Task: estimate the OFR2 result for C9Si7 in P3m1, trigonal.
Answer: DOS near EF (about ±0.4 eV) 0.168 states/eV per atom

Task: estimate the HSE06 result for K2NaGeOF5 in I4mm, tetragonal (+0.75% biaxial strain in the (110) plane).
Answer: strain along the (110) plane normal -0.421 %

Task: estimate the r2SCAN result for Lu2ZnSi in P4/mmm.
Answer: average volume per atom 20.0 Å^3/atom

Task: estimate the r²SCAN+rVV10 result for Mo2Re2S3Te5 in P3m1, trigonal (remark: doubtful).
Answer: average volume per atom 22.6 Å^3/atom

Q: What does HSE06+D3 give for H8TiN2F6 in P-3m1, trigonal (remark: doubtful: two programs disagree under rev-vdW-DF2)?
A: The maximum distance from F to its first-shell neighbors is 2.414 Å.

Q: What does r2SCAN give for Ca3MgC4N8 in R-3m, rhombohedral?
A: The electron effective mass m* is 0.59 m_0.

Task: estimate the PET-OMat-S (machine-learned potential) result for FeTi2Si2 in C2/m (-2% biaxial strain in the (001) plane).
Answer: strain energy Es 11.34 meV per atom and ⟨σ∥⟩ (tension positive) -6.787 GPa

Task: estimate the PBEsol result for VAu2 in Immm, orthorhombic (remark: not the ground state).
Answer: average volume per atom 15.9 Å^3/atom
Experiment gives VAu2 (Cmcm) a volume of 15.93 Å³/atom (diffraction).

Q: What does PBEsol give for V5Au7 in C2/m, monoclinic?
A: The magnetic moment per atom is 0.37 μ_B/atom.

Task: estimate the r²SCAN+D3(BJ) result for Sc6S2Se2Te5 in C2/m (at 1.5 GPa).
Answer: calculated Eg 0.63 eV

Task: estimate the PBEsol result for Ti2HfIr2CoAl2 in P-4m2.
Answer: average volume per atom 14.6 Å^3/atom

Q: What does PBEsol give for KZnBi in P4/nmm, tetragonal?
A: The average volume per atom is 30.0 Å^3/atom.

Task: estimate the r2SCAN result for Zr3GeN in Cmcm, orthorhombic.
Answer: Debye characteristic temperature from elastic data 478.9 K

Task: estimate the r2SCAN result for Al6P3AsSb2 in P3m1, trigonal.
Answer: compression modulus 73 GPa

Q: What does HSE06 give for Y2C3N6 in C2/m, monoclinic (+2% uniaxial strain along [010], other dimensions held)?
A: The calculated Eg is 3.70 eV.

Task: estimate the PBEsol+DMFT result for MnPd2PtNi4 in P4/mmm, tetragonal.
Answer: maximum long-time d-shell magnetic moment in the paramagnetic phase 3.840 Bohr magnetons and largest instantaneous d-electron local moment 3.950 Bohr magnetons

Task: estimate the TM result for Mn2NbS4 in C2/m, monoclinic.
Answer: magnetic moment per atom 0.67 μ_B/atom

Task: estimate the PBEsol result for ZnHfO3 in R-3c, rhombohedral (remark: without LO-TO splitting).
Answer: maximum zone-center phonon frequency (no LO-TO splitting) 752 cm-1

Q: What does LDA give for LuAlB2O6 in R-3, rhombohedral (remark: doubtful: it includes the strain energy of another functional's geometry)?
A: The formation energy per atom is -3.23 eV/atom.

Task: estimate the SevenNet-0 (machine-learned potential) result for Rh3Co13 in Cmm2, orthorhombic (-1% biaxial strain in the (010) plane).
Answer: strain energy Es 2.654 meV per atom and ⟨σ∥⟩ (tension positive) -3.837 GPa

Task: estimate the LDA result for V4Mo3Ru2 in P-3m1, trigonal (at 8 GPa).
Answer: DOS near EF (about ±0.2 eV) 0.709 states/eV per atom

Q: What does PBEsol give for LiLu2FeO6 in R-3, rhombohedral (spins parallel)?
A: The lattice parameter a is 5.331 Å, the c-axis length is 12.25 Å, the density is 8.404 g/cm³ and the nearest-neighbor distance averaged over all atoms is 1.918 Å.

Q: What does HSE06 give for AlW5 in C2/m, monoclinic?
A: The formation energy per atom is 0.04 eV/atom.

Task: estimate the PET-OMat-S (machine-learned potential) result for Sc6MoO12 in R-3, rhombohedral.
Answer: G_VRH 72.12 GPa, Hill-averaged Young's modulus 188.1 GPa, c11 242.3 GPa, c12 121.2 GPa, c13 106.6 GPa and c33 289.2 GPa

Q: What does MACE-MPA-0+D3(BJ) (machine-learned potential) give for Hg3Zn2S5 in R3m, rhombohedral?
A: The average volume per atom is 23.3 Å^3/atom.

Task: estimate the PBEsol result for Ca2GaTaO6 in I4/m.
Answer: softest optical mode frequency at q = 0 (negative if unstable) -129.0 cm-1, average high-frequency dielectric constant 4.566, n_avg (long-wavelength limit, mean over directions) 2.137 and optical birefringence (extraordinary minus ordinary) 0.033

Task: estimate the GW (G0W0@PBE) result for C2N2S in Pbca, orthorhombic (+3% biaxial strain in the (100) plane, other dimensions held).
Answer: calculated direct band gap 7.005 eV

Q: What does LDA give for CdPbAsSb in I212121, orthorhombic (remark: doubtful: it includes the strain energy of another functional's geometry)?
A: The formation energy per atom is 0.14 eV/atom.

Q: What does vdW-DF-cx give for cubic palladium diselenide (at 15 GPa)?
A: The average volume per atom is 17.5 Å^3/atom.
Experimentally, PdSe2 (Pbca) at ambient pressure has a volume of 21.20 Å³/atom (diffraction).

Task: estimate the HSE06 result for Al2Ga2BP5 in R3m, rhombohedral (R3m order with 43% unlike pairs).
Answer: lattice parameter a 3.739 Å, c-axis length 46.16 Å, density 3.201 g/cm³ and nearest-neighbor distance averaged over all atoms 2.239 Å

Q: What does mBEEF give for GaInAl2N4 in C2/m (+1.5% uniaxial strain along [001])?
A: The calculated direct band gap is 2.853 eV.

Task: estimate the MACE-MPA-0 (machine-learned potential) result for Co3Ir4 in I4/mmm.
Answer: average volume per atom 13.1 Å^3/atom